Simulation summary

1. PbO (lead(II) oxide) (space group Ibam): r²SCAN+rVV10 formation energy from the elements -1.26 eV per atom; vs expt.: PbO (litharge, P4/nmm): formation enthalpy -219 kJ/mol, or -1.135 eV/atom (298 K)
2. EuHF3 (space group P21/m): r2SCAN mass density 5.85 g cm⁻³, cohesive energy per atom 4.59 eV per atom
3. PbMn2GeO6 (space group R3): r²SCAN+rVV10 atomic volume 11.4 Å³/atom
4. CuPN2 (space group P-4m2): r2SCAN magnetic moment 0.00 μB/atom
5. Co11Dy3B4 (space group P6/mmm): PBE (remark: 4f moments left out) magnetic moment 0.40 μB/atom; vs expt.: saturation moment per atom 1.046 μB
6. EuLiAs (space group P63/mmc): PBE formation energy from the elements -1.05 eV per atom
7. Cu2Ba3Li4S6 (space group I4/mmm): r2SCAN formation energy from the elements -1.61 eV per atom
8. Zr3Sb (space group Pm-3n): PBE theoretical band-gap energy 0.00 eV
9. cubic zirconia (space group Fm-3m): r2SCAN atomic volume 11.0 Å³/atom; vs expt.: volume 11.34 Å³/atom (diffraction)
10. Pb2ZnF6 (space group Fmm2): HSE06 theoretical band-gap energy 6.08 eV
11. Mo2Gd5O12 (space group C2/m): PBE mass density 7.36 g cm⁻³, signed distance to the hull of all other phases (positive above) -42 meV per atom, cohesive energy per atom 6.62 eV per atom
12. HfNaCsCl6 (space group F-43m): r²SCAN+rVV10 atomic volume 31.1 Å³/atom
13. CuLu2Se3Br (space group P3m1): HSE06 theoretical band-gap energy 1.29 eV
14. PdNaAs (space group I4/mmm): r2SCAN magnetic moment 0.00 μB/atom
15. MgMoO4 (space group P3121): r²SCAN+U theoretical Eg (direct) 4.96 eV; vs expt.: MgMoO4 (C2/m): band gap 4.97 eV (single crystal, optical absorption edge)
16. Ca2Sn (dicalcium stannide) (space group P-62m): r2SCAN theoretical band-gap energy 0.21 eV; vs expt.: Ca2Sn (Pnma): band gap 0.9 eV (298 K, from conductivity slope or optical absorption edge, not stated which)
17. defect chalcopyrite Al2HgS4, start: r²SCAN: G₀W₀@r²SCAN min. Eg^dir (G0W0, r2SCAN start) 3.80 eV, smallest vertical gap minus band gap by single-shot GW on r2SCAN orbitals 0.06 eV
18. AgCs2F4 (space group Cmce), bands: r2scan: r2SCAN frontier d-band width 0.43 eV, dominant hopping parameter t for the frontier d bands 0.066 eV, electronic dimensionality from the connectivity of the dominant hopping integrals 1, spread of the on-site energies of the frontier d orbitals 0.00 eV
19. MnCoTe2 (space group Pccm): r²SCAN+rVV10 magnetic moment 0.00 μB/atom
20. cubic perovskite HgCsF3: PBE mass density 6.38 g cm⁻³, signed distance to the hull of all other phases (positive above) -29 meV per atom, cohesive energy per atom 2.86 eV per atom
21. SnBr3 (space group R-3): r²SCAN+rVV10 atomic volume 31.5 Å³/atom
22. Pb4Cs3O6 (space group R3): r2SCAN atomic volume 29.9 Å³/atom
23. Sn4AuNa4Cs (space group I-4): r2SCAN atomic volume 33.9 Å³/atom
24. diyttrium carbide electride: PBE formation energy from the elements -0.31 eV per atom
25. NbSiCl8 (space group C2/m), gap: HSE06, wavelength: 589, thickness: 500: r²SCAN+rVV10 theoretical Kane energy EP of the lowest direct interband transition 0.00 eV
26. PbCl4 (lead tetrachloride) (space group I-43m): PBE magnetic moment 0.00 μB/atom
27. Ru2Pu (space group Fd-3m): PBE mass density 13.98 g cm⁻³, signed distance to the hull of all other phases (positive above) 7 meV per atom, cohesive energy per atom 5.73 eV per atom, density of states at the Fermi level 3.09 per eV per atom; vs expt.: density 14.06 g/cm³ (Cu2Mg type, Pu-rich, X-ray density)
28. HfEu2BaO6 (space group C2/m): r2SCAN (remark: the magnetic order is undecided) highest magnetic moment on any atom 5.97 μB, μ_0M_s 0.73 T, magnetic energy difference ΔE = E_other − EFM (lowest-energy other order) 0.0 meV per magnetic atom
29. GaTaF6 (space group R-3): r2SCAN mass density 4.27 g cm⁻³, signed distance to the hull of all other phases (positive above) 42 meV per atom, cohesive energy per atom 5.05 eV per atom
30. Ni4Mn2Ba3As6 (space group Fmmm): r2SCAN highest magnetic moment on any atom 3.70 μB, μ_0M_s 0.00 T, magnitude of the spin polarization at the Fermi level 0.0 %, magnetic energy difference ΔE = E_other − EFM (lowest-energy other order) -104 meV per magnetic atom
31. Hg2RbBr5 (space group P21/m): r²SCAN+rVV10 formation energy from the elements -0.92 eV per atom
32. CdCl2-type CoCl2 (space group R-3m): r²SCAN+rVV10 incompressibility 28 GPa, shear modulus 14 GPa, elastic modulus (E) 37 GPa; vs expt.: bulk modulus 22.9 GPa